First-principles data

- CaCu₂O₄ (I4₁/a, #88), on the lattice of SrCu2O4: r²SCAN ⟨d_NN⟩ 1.947 Å, ⟨d_NN⟩ (Ca site, 8-fold coordination) 2.542 Å
- Ni2AuZn (Cmmm): HSE (remark: doubtful: the average over energy may be far from the value at the Fermi level itself, and can even change the other way) D(E) averaged from about 0.2 eV below to about 0.2 eV above E_F 0.285 states/eV per atom
- Mg2ZnO3 (I4/mmm), +0.8% uniaxial strain along [001]: r²SCAN average lateral strain -0.223 %
- ZrNb₂Si₂C₅ (P3m1, #156): HSE formation enthalpy -0.03 eV atom⁻¹
- Rb2TeO2F4 (C2/m): r²SCAN lattice parameter along the a axis 10.48 Å, b lattice parameter 5.958 Å, unit-cell edge length c 4.873 Å, crystal density 4.439 g/cc, ⟨d_NN⟩ 2.129 Å, lattice parameter β (conventional cell) 92.32 degrees
- BaAg₂Sn₂ (I4/mmm, #139): GGA-PBEsol mean atomic volume 26.0 Å³/atom; vs lab value: volume = 26.26 Å³/atom (diffraction)
- Cs₄BeSb₂ (R3̄m, #166): HSE stiffness matrix element C13 4.87 GPa, stiffness matrix element C33 27.52 GPa, stiffness matrix element C44 3.20 GPa, isotropic Poisson ratio (VRH) 0.318, longitudinal wave speed c_L in a polycrystal 2.168 km s⁻¹, polycrystalline transverse sound velocity 1.119 km s⁻¹
- MgTi₂Pd₃ (P4/mmm, #123), on the lattice of MgSc2Pd3: HISS (remark: doubtful: the cell isn't fully relaxed) D(E) averaged from about 0.2 eV below to about 0.2 eV above E_F 0.534 states/eV per atom, electron spin polarization in an energy window around E_F 12.48 %, maximum spin magnetic moment on a single atom 1.113 μ_B
- ordered Rb₀.₅K₀.₅NaSe (P4mm, #99): GGA-PBEsol lowest q = 0 optical phonon frequency ν_opt (minus sign if imaginary) 66.81 cm-1, average ε_∞ 3.994, directionally averaged long-wavelength refractive index 1.998, birefringence (n_e − n_o) -0.010
- Ti2TaCu3 (P2/m), on the lattice of Ti2TaAl3: HSE theoretical band gap E_g 0.00 eV
- ordered In₀.₅Ga₀.₅VO₄ (C2/m, #12): HSE average electron effective mass 2.73 m_0
- NiPtAu₈ (P4/m, #83): r²SCAN crystal density 18.33 g/cc, ⟨d_NN⟩ 2.812 Å, lattice parameter along the a axis 6.400 Å, unit-cell edge length c 4.047 Å, mean nearest-neighbour (NN) distance of platinum for a coordination number of 12 2.882 Å, mean nearest-neighbour (NN) distance of nickel for a coordination number of 12 2.823 Å
- KHIBr (P6₃mc, #186): r²SCAN+D3(BJ) hole effective mass m_h* harmonically averaged over directions 2.127 m_0, highest Γ-point phonon frequency of the simulation cell 1436 cm-1, mixing enthalpy with respect to P63/mmc KHBr₂ and P63/mmc KHI₂ 2.064 meV per atom
- α′-Ga₂S₃ (Cc, #9), +2.4% biaxial strain in the (001) plane, other dimensions held: SCAN+rVV10 elastic strain energy 7.455 meV per atom, average of the two in-plane principal stresses (tension taken as positive) 1.994 GPa
- SnGeSi (P3̄m1, #164), +4.5% biaxial strain in the (0001) plane: GGA-PBEsol D(E) averaged from about 0.2 eV below to about 0.2 eV above E_F 0.082 states/eV per atom, elastic strain energy 40.40 meV per atom, average of the two in-plane principal stresses (tension taken as positive) 5.292 GPa
- Ti₂Rh (I4/mmm, #139), -0.5% biaxial strain in the (100) plane: PET-MAD-S 1.6 (machine-learned potential) (remark: without LO-TO splitting) highest phonon wavenumber at q = 0 (without LO–TO splitting) 335 cm-1